rhombohedral TiPt2Se3S3 (space group #146) (1/1 superlattice) was studied in r²SCAN+D3(BJ), where its volume per atom equals 20.7 Å³/atom.
Cu2Zn2Ge (space group P-3m1) was studied in GGA-PBEsol, where its volume per atom equals 14.3 Å³/atom.
Within HSE06, triclinic Zn2SiGeP2Sb2 (space group #1) (3/3 superlattice) is found to have a volume per atom of 23.4 Å³/atom.
LiNbO3-type LiTaO3 was studied in r²SCAN, where its volume per atom equals 10.5 Å³/atom. In the lab, it shows a volume of 10.57 Å³/atom (293 K, diffraction).
Within GGA-PBEsol, orthorhombic Ti2Ni2SiGe (space group #26) (4/4 superlattice) is found to have a volume per atom of 13.1 Å³/atom.
Within r²SCAN+D3(BJ), Ti2AlO (space group P63/mmc) is found to have a volume per atom of 12.6 Å³/atom.
orthorhombic VMoNi4 (space group #47) (1/1 superlattice) was studied in r²SCAN+rVV10, where its volume per atom equals 11.5 Å³/atom.
Within SevenNet-0 (machine-learned potential), triclinic MgMnMo2O8 (space group #2) (2/2 superlattice) (remark: not the ground state) is found to have a volume per atom of 11.7 Å³/atom.
Within r²SCAN, Ba2Sr3Pd (space group Immm) is found to have a volume per atom of 51.1 Å³/atom.
Within HSE06, RbInAsH (space group P63mc) is found to have a volume per atom of 26.6 Å³/atom.
PdSe2 (space group Pa-3) was studied in GGA-PBEsol, where its volume per atom equals 19.4 Å³/atom. In the lab, PdSe2 (Pbca) shows a volume of 21.20 Å³/atom (diffraction).
orthorhombic BaCuAs (space group #63) was studied in GGA-PBEsol, where its volume per atom equals 28.7 Å³/atom.